Simulation summary

With GGA-PBEsol, we obtain for Cs2PbF2Cl2 (space group I4/mmm) an E_f of -2.16 eV per atom.
With GW (G0W0 from r²SCAN), we obtain for indium disilicate (In2Si2O7) (space group C2/m, monoclinic) (-2.4% [010] uniaxial strain, lateral dimensions fixed) a calculated bandgap energy of 5.46 eV.
With GGA-PBEsol, we obtain for Sb2SO6 (space group C2/c, monoclinic) (-1.5% biaxial strain parallel to (010)) (remark: without LO-TO splitting) a highest phonon wavenumber at q = 0 (without LO–TO splitting) of 1116 cm⁻¹.
With PET-OMAD-S (machine-learned potential), we obtain for Ga5N3PAs (space group Imm2) a bulk modulus B_0 of 123 GPa.
Calculations on ordered SrNiRuSi1.5Ge0.5 (space group C2, monoclinic) (-0.75% biaxial strain parallel to (001)) with PET-OMat-S (machine-learned potential) (remark: without LO-TO splitting) yield a highest phonon wavenumber at q = 0 (without LO–TO splitting) of 405 cm⁻¹.
Calculations on In2NAs (space group P3m1, trigonal) with r²SCAN+SOC yield a near-Fermi-level density of states (DOS, window half-width ≈ 0.4 eV) of 0.114 states/eV per atom.
Calculations on tellurium dioxide (TeO2) (space group C2, monoclinic) (under biaxial strain of +3% in the (100) plane, other dimensions fixed) with HSE yield a calculated E_g (direct) of 4.410 eV. In the lab, unstrained TeO2 (alpha-TeO2 (paratellurite), P41212) shows a smallest direct gap of 3.79 eV (powder, diffuse reflectance spectroscopy).
With r²SCAN, we obtain for SrCaAgAs (space group F-43m, cubic) a density of 4.942 g/cc, a mean nearest-neighbour distance of 3.236 Å, a unit-cell edge length a of 7.473 Å and a ⟨d_NN⟩ (As site, 8-fold coordination) of 3.236 Å.
With rVV10, we obtain for Ti3Se2S4 (space group C2/m, monoclinic) (P = 1 GPa) a lowest Γ-point phonon frequency excluding acoustic modes (imaginary reported as negative) of 100.8 cm⁻¹.
Calculations on NiO (space group P42/mmc) with rev-vdW-DF2 (remark: without LO-TO splitting) yield a highest phonon wavenumber at q = 0 (without LO–TO splitting) of 658 cm⁻¹. Experimentally, NiO (R-3m) has a highest zone-centre phonon of 398.6 cm⁻¹ (295 K, infrared reflectivity).
Calculations on FeAlGe (space group P4/nmm) (+6.75% shear strain between [110] and [001]) with PET-OMat-S (machine-learned potential) yield an E_strained − E_unstrained of 12.24 meV atom⁻¹ and a stress in shear of 4.091 GPa.
Calculations on La6N2O2Se3S (space group Cm) with r²SCAN yield an E_f of -2.60 eV per atom.
With GGA-PBEsol, we obtain for TiTa2VC3 (space group R3m, rhombohedral) a lowest Γ-point phonon frequency excluding acoustic modes (imaginary reported as negative) of 58.62 cm⁻¹.
With GGA-PBEsol, we obtain for Sc4Al3N7 (space group R3m, rhombohedral) a second-order elastic constant C33 of 507.6 GPa, a second-order elastic constant C44 of 152.7 GPa, a Poisson's ratio ν_H in the Hill approximation of 0.213, a longitudinal sound speed in the polycrystalline material of 10.20 km/s, a polycrystalline transverse sound velocity of 6.160 km/s and an elastic Debye temperature θ_D of 943.1 K.
Calculations on HgZn3S2Se2 (space group Pm) with GGA-PBEsol (remark: without LO-TO splitting) yield a highest phonon wavenumber at q = 0 (without LO–TO splitting) of 319 cm⁻¹.
With TASK, we obtain for Sr2Bi2O7 (space group Imma, orthorhombic) a calculated bandgap energy of 1.38 eV.